ordered Li₂ZnSi₀.₅Ge₀.₅S₄ (C2)
functional: DFT (LDA)
remark: doubtful: it includes the strain energy of another functional's geometry
formation energy from the elements: -1.05 eV/atom

Ag₃Te(100) surface (I4/mmm), 4.3 Å thick film
functional: DFT-HSE06
valence band maximum below the vacuum level: 4.31 eV

VIr3 (Pm-3m), Cd substituting for V, 1 in 8
functional: rev-vdW-DF2
N(E) within ~0.4 eV of EF: 0.666 states/eV per atom

Na₂AlBS₄ (C2)
functional: DSH
median optical transition energy: 8.444 eV

1T-ZrTe₂, molybdenum atom occupying a zirconium lattice site (MoZr), substituted fraction x = 1/9
functional: rVV10
remark: doubtful
substitutional energy: 2.84 eV

NpSe(110) surface (Fm3̄m), 12.1 Å thick film
functional: DFT-PBEsol
nearest-neighbor distance averaged over all atoms: 2.822 Å
film thickness measured between the outermost atomic centers: 10.35 Å
minimum distance between any two atoms: 2.772 Å

CoNi₅(101) surface (P4/mmm), 9.5 Å thick film
functional: CHGNet 0.3.0 (machine-learned potential)
γ_surf: 1.96 J/m²

Zn₂BiVO₆ (P1̄), cadmium atom occupying a bismuth lattice site (Cd_Bi), substituted fraction x = 1/4
functional: DFT-PBEsol
net spin magnetization integrated over the cell: 0.998 μB
highest spin moment of any atom: 0.289 μB

Mg₃Y₃Cu₂Ga (P6̄2m)
functional: DFT-r2SCAN
N(E) within ~0.4 eV of EF: 0.673 states/eV per atom

YAg2Si2 (I4/mmm), Ti substituting for Y, 1 in 5
functional: r2SCAN+rVV10
substitutional energy: 2.72 eV

Ag2GaAl6 (C2/m), neutral Ne interstitial, 27-atom cell
functional: DFT-HSE06
N(E) within ~0.4 eV of EF: 0.285 states/eV per atom

AgBO₂(001) surface (C2/c), 9.5 Å thick film
functional: DFT-PBEsol
E_vac − E_CBM: 4.38 eV

ZrNbNi₂Ge₄ (P4mm)
functional: optB88-vdW
N(E) within ~0.4 eV of EF: 0.629 states/eV per atom
spin polarization near the Fermi level: -0.73 %
highest spin moment of any atom: 0.034 μB

ZrTiZnGa(100) surface (I4̄m2), 6.2 Å thick film
functional: vdW-DF2
N(E) within ~0.2 eV of EF: 1.198 states/eV per atom

Ni₂Si(101̄0) surface (P6̄2m), 22.1 Å thick film
functional: HSE03
N(E) within ~0.2 eV of EF: 0.302 states/eV per atom

TbAgCu₄ (F4̄3m), lithium atom occupying a silver lattice site (LiAg), substituted fraction x = 1/4
functional: DFT-r2SCAN
N(E) within ~0.4 eV of EF: 0.935 states/eV per atom
spin polarization near the Fermi level: -51.25 %
net spin magnetization integrated over the cell: 24.74 μB
highest spin moment of any atom: 6.039 μB

Ir₃Se₂Te₄ (C2/m)
functional: BLYP
N(E) within ~0.2 eV of EF: 0.193 states/eV per atom

HfZrMoN3 (P-6m2), neutral Mo vacancy, 48-atom cell, from the pure elements
functional: PET-OMat-S (machine-learned potential)
formation energy E_f: -0.65 eV

ZnGa₂S₂Te₂ (P1)
functional: DFT-r2SCAN
GH: 25.84 GPa
isotropic Young's modulus in the Voigt–Reuss–Hill (VRH) scheme: 64.50 GPa
Hill-averaged Poisson ratio: 0.248
longitudinal sound velocity vl (polycrystalline): 3.992 km s⁻¹
polycrystalline transverse sound velocity: 2.312 km s⁻¹
Debye temperature from elastic constants: 258.8 K

InSbSe₂(112̄0) surface (R3̄m), 10.4 Å thick film
functional: DFT-r2SCAN
nearest-neighbor distance averaged over all atoms: 2.837 Å
film thickness measured between the outermost atomic centers: 8.539 Å
minimum distance between any two atoms: 2.718 Å

ordered PbS₀.₈Te₀.₂ (Immm)
functional: DFT-PBEsol
atomic volume: 27.2 Å³ per atom

Zr₃GaO (Cmcm), neutral vacant zirconium site (VZr) (14-fold site), 30-atom simulation cell
functional: DFT-r2SCAN
remark: doubtful: a label or description may not fit the structure that was computed
average outward displacement of the defect's nearest neighbors: 0.107 Å

KTlCl2 (R-3m), neutral H interstitial, 28-atom cell
functional: DFT-HSE06
calculated largest spacing between adjacent energy levels near the Fermi level: 3.017 eV
calculated E_LUMO − E_HOMO: 3.017 eV
net spin magnetization integrated over the cell: 1 μB
highest spin moment of any atom: 0.743 μB

HfCrAl₄ (Pmma)
functional: BLYP
N(E) within ~0.4 eV of EF: 0.572 states/eV per atom
spin polarization near the Fermi level: -7.19 %
highest spin moment of any atom: 0.997 μB

Sc₂SbS(100) surface (Pnma), 9.9 Å thick film
functional: WC
remark: doubtful: it includes the strain energy of another functional's geometry
γ_surf: 1.43 J/m²

Cu₁₁Al(101̄0) surface (P6̄2m), 11.4 Å thick film
functional: BEEF-vdW
workfunction: 4.61 eV

LaAg₃Zn₂(101̄0) surface (P6₃/mmc), 11.8 Å thick film
functional: DFT-PBEsol
N(E) within ~0.2 eV of EF: 0.487 states/eV per atom

FePd₃Cu(100) surface (Cmcm), 7.8 Å thick film
functional: DFT-HSE06
remark: doubtful: the cells may be in different spin or electronic states, so their differences needn't come from the stated change
N(E) within ~0.2 eV of EF: 0.252 states/eV per atom
spin polarization near the Fermi level: -22.44 %
highest spin moment of any atom: 3.784 μB

CuAl2-type Ta₂Ni, arsenic atom occupying a nickel lattice site (AsNi), substituted fraction x = 1/8
functional: r2SCAN+rVV10
N(E) within ~0.4 eV of EF: 0.774 states/eV per atom

ordered Cd₀.₅Zn₀.₅S₀.₅Se₀.₅ (Pmn2₁), arsenic atom occupying a selenium lattice site (AsSe), substituted fraction x = 1/8
functional: DFT (LDA)
calculated largest spacing between adjacent energy levels near the Fermi level: 0.732 eV
calculated E_LUMO − E_HOMO: 0.000 eV
expt.: Cd0.5Zn0.5S0.5Se0.5 (wurtzite, P63mc): band gap 2.45 eV (film, 300 K, optical transmission)

Co₂AgCu₃ (P3m1)
functional: DFT-PBEsol
B0: 171 GPa

ordered Hf₀.₅Ti₁.₅Al (P3̄m1), niobium atom occupying a hafnium lattice site (NbHf), substituted fraction x = 1/6
functional: r2SCAN+SOC
remark: doubtful: it includes the strain energy of another functional's geometry
substitutional energy: 0.01 eV